LiSiTe2 [P-1] was studied in r²SCAN+rVV10, where its volume equals 27.5 Å³/atom.

Within r²SCAN+rVV10, TbBiI6 [C2] is found to have a volume of 43.0 Å³/atom.

Within r²SCAN+U, Sr4Ta3VO12 [Im-3m] is found to have a volume of 12.9 Å³/atom.

Within r2SCAN meta-GGA, Mn(BH4)2 [P-4n2] is found to have a volume of 8.3 Å³/atom. As measured, Mn(BH4)2 (P-4n2) has a volume of 8.51 Å³/atom (295 K, diffraction).

Na2BaCrO4 [I-42m] was studied in r²SCAN+U, where its volume equals 14.8 Å³/atom.

Cu3Ir4O12 [Im-3] was studied in r2SCAN meta-GGA, where its volume equals 10.5 Å³/atom.

Within r2SCAN meta-GGA, LiThNSe [R-3m] is found to have a volume of 19.1 Å³/atom.

Within r2SCAN meta-GGA, Hf2Ti4N3S3 [C2/c] is found to have a volume of 13.0 Å³/atom.

Sr3Pt7Si2 [R-3m] was studied in r2SCAN meta-GGA, where its volume equals 19.0 Å³/atom.

Within r²SCAN+U+rVV10, MoOCl3 [P21/c] is found to have a volume of 22.9 Å³/atom.

Within r2SCAN meta-GGA, SrWON2 [P21/c] is found to have a volume of 12.9 Å³/atom.

Within r²SCAN+rVV10, PtTe2S6 [C2/m] is found to have a volume of 23.9 Å³/atom.

Within r2SCAN meta-GGA, KH2PO4 [P-1] is found to have a volume of 12.1 Å³/atom. Experimentally, KH2PO4 (Fdd2) has a volume of 11.85 Å³/atom (diffraction).

HoNiGa2 [Cmcm] was studied in r2SCAN meta-GGA, where its volume equals 16.8 Å³/atom.

Within r2SCAN meta-GGA, Sr2Ni3Zn2 [C2/m] is found to have a volume of 20.8 Å³/atom.

Sr7CaMnFe7O24 [R3m] was studied in r²SCAN+U, where its volume equals 11.3 Å³/atom.

Within r2SCAN meta-GGA, Ag3PdF8 [R-3m] is found to have a volume of 13.7 Å³/atom.

Within r²SCAN+rVV10, KHgI [P4/nmm] is found to have a volume of 37.3 Å³/atom.

Fr2TlAs [Amm2] was studied in r²SCAN+rVV10, where its volume equals 44.4 Å³/atom.

Within r²SCAN+rVV10, C10H20N2O8 [Pc] is found to have a volume of 7.8 Å³/atom.

Within r2SCAN meta-GGA, CaScIn2 [P4/mmm] is found to have a volume of 24.7 Å³/atom.

EuAl2Si2O8 [P-3c1] was studied in r2SCAN meta-GGA, where its volume equals 13.7 Å³/atom.

Cs2NbAtBr5 [Fmm2] was studied in r²SCAN+rVV10, where its volume equals 36.4 Å³/atom.

GeN2Br2 [C2/m] was studied in r²SCAN+rVV10, where its volume equals 26.3 Å³/atom.